First-principles data

With PET-OMat-S (machine-learned potential), we obtain for W2Ru3Ir3 [P-6m2] a formation energy of -0.3 eV/atom.
With optB86b-vdW, we obtain for RuIr3 [Pmmm] a calculated band gap of 0.0 eV.
Calculations on tetragonal TaWGeSi₃ [P4mm, No. 99] (under biaxial strain of +0.8% in the (100) plane) with r2SCAN-L yield a density of states within about 0.2 eV of the Fermi level of 0.232 states/eV per atom.
With PET-OMat-S (machine-learned potential), we obtain for tetragonal aluminum thiophosphate (AlPS₄) [I4̄, No. 82] (under biaxial strain of +1.5% in the (001) plane, other dimensions fixed) an energy relative to the unstrained cell of 1.253 meV/atom and a mean in-plane stress, positive in tension of 0.547 GPa.
With MACE-MPA-0 (machine-learned potential), we obtain for InAgSn8 [C222] a formation energy of 0.1 eV/atom.
Calculations on monoclinic CoNi₃Ag₂ [P2/m, No. 10] with MACE-MPA-0 (machine-learned potential) yield a formation energy of 0.3 eV/atom.
Calculations on orthorhombic InTeS [Cmcm, No. 63] (under 3 GPa pressure) with WC (remark: doubtful: the result may owe much to the strain of another method's geometry) yield a density of states within about 0.2 eV of the Fermi level of 0.204 states/eV per atom.
Calculations on triclinic Sn₅PbO₈ [P1̄, No. 2] with hybrid DFT (HSE06) (remark: doubtful: it includes the strain energy of another functional's geometry) yield an energy of mixing from Sn3O4 and Pb3O4 in the P21/c structure of 108.2 meV/atom.
With rSCAN, we obtain for tetragonal cadmium diarsenide (CdAs₂) [I4₁22, No. 98] a calculated smallest direct gap of 1.153 eV.
Calculations on Sr2IrCuC [P4/mmm] with DFT (PBEsol) yield a bulk modulus of 71 GPa.
With DFT (r2SCAN), we obtain for bcc indium a volume of 27 Å³/atom. Experiment gives In (I4/mmm) a volume of 26.14 Å³/atom (diffraction).
With LAK, we obtain for rhombohedral Sr₂AgSb [R3̄m, No. 166] a formation energy of -0.7 eV/atom.
Calculations on tetragonal ordered LaSc₂In₀.₅Ga₂.₅ [I4/mmm, No. 139] with PET-OMat-S (machine-learned potential) yield a transverse speed of sound in a polycrystal of 2.012 km/s and an elastic Debye temperature of 239.9 K.
Calculations on tetragonal AlNiCu₄ [P4/mmm, No. 123] with hybrid DFT (HSE06) yield a lowest optical phonon at the zone centre (negative if imaginary) of 119.0 cm⁻¹.
With DFT (r2SCAN), we obtain for Ba3Mg2Cu2As4 [P-3m1] a volume of 26 Å³/atom.
With DFT (PBEsol), we obtain for monoclinic MgLa₂ [C2/c, No. 15] an electron-phonon coupling constant λ of 1.077 and an electrons' mean free path at 300 K of 1.536 nm.